Q: What does DFT (PBEsol) give for magnesium cadmium zinc telluride (Mg2CdZn2Te5) (Imm2)?
A: The formation enthalpy is -0.55 eV atom⁻¹.

Task: estimate the DFT (PBE) result for layered perovskite Ti3La2K2O10 (+1.6% (110) biaxial strain).
Answer: atomic volume 13.8 Å^3/atom

In experiments on unstrained AlNi (Pm-3m), the bulk modulus is 166 GPa.
Task: estimate the DFT (PBEsol) result for AlNi intermetallic (P4/mmm) (fixed AlCu cell).
Answer: bulk modulus 108 GPa

In experiments on unstrained Ti3La2Li2O10 (I4/mmm), a = 3.83, c = 26.56 Å (powder X-ray diffraction).
Task: estimate the DFT (PBEsol) result for Ruddlesden–Popper Ti3La2Li2O10 (-0.75% (110) biaxial strain).
Answer: lattice parameter along the a axis 3.831 Å, lattice parameter c 26.05 Å, mass density 5.171 g/cm3, mean nearest-neighbor separation 1.971 Å, smallest first-neighbour distance of lanthanum 2.507 Å and longest La–X distance (X = first-shell neighbor) 2.859 Å

In the lab, unstrained GaN (hexagonal, P63mc) shows an electronic permittivity of 5.35 (298 K). In the lab, unstrained GaN (wurtzite, P63mc) shows a refractive index of 2.5 (298 K, near band gap energy).
Q: What does DFT (r2SCAN) give for gallium nitride (+2% (0001) biaxial strain)?
A: The lowest optical-branch frequency at the BZ center (negative for an imaginary mode) is 144.5 cm⁻¹, the average ε∞ is 5.562 and the n∞ (orientational average) is 2.358.

Task: estimate the revPBE+D3(BJ) result for β-PbLi (Pm-3m).
Answer: bulk modulus 39 GPa

Task: estimate the PET-OMat-S (machine-learned potential) result for lanthanum bismuth indium oxide (LaBiIn2O6) (P-3m1) (-0.8% (0001) biaxial strain).
Answer: strain-induced change in total energy 1.108 meV/atom and mean in-plane normal stress in the tension-positive convention -1.408 GPa

Task: estimate the SevenNet-l3i5 (machine-learned potential) result for WMoGe2Si2 (Cm).
Answer: VRH shear modulus G 83.90 GPa, aggregate Young's modulus Y (VRH) 221.2 GPa, Hill-averaged Poisson ratio 0.318, longitudinal acoustic velocity (polycrystalline average) 5.871 km/s, polycrystalline transverse sound velocity 3.031 km/s and Debye temperature from elastic constants 413.5 K

Measurements on unstrained SnNi2Mn (Fm-3m) find a volume of 13.85 Å³/atom (diffraction).
Task: estimate the MACE-MPA-0 (machine-learned potential) result for Heusler SnNi2Mn (uniaxial strain ∥ [110]: +2%).
Answer: atomic volume 14.0 Å^3/atom

Task: estimate the DFT (PBE) result for yttrium orthoaluminate (R-3c) (-1.5% (0001) biaxial strain).
Answer: strain-induced change in total energy 7.404 meV/atom and mean in-plane normal stress in the tension-positive convention -7.471 GPa

Q: What does DFT (r2SCAN) give for perovskite cadmium metastannate?
A: The electron band mass is 0.19 mₑ.

Q: What does DFT (PBEsol) give for TiMg2SiO6 (R3)?
A: The electron band mass is 2.09 mₑ.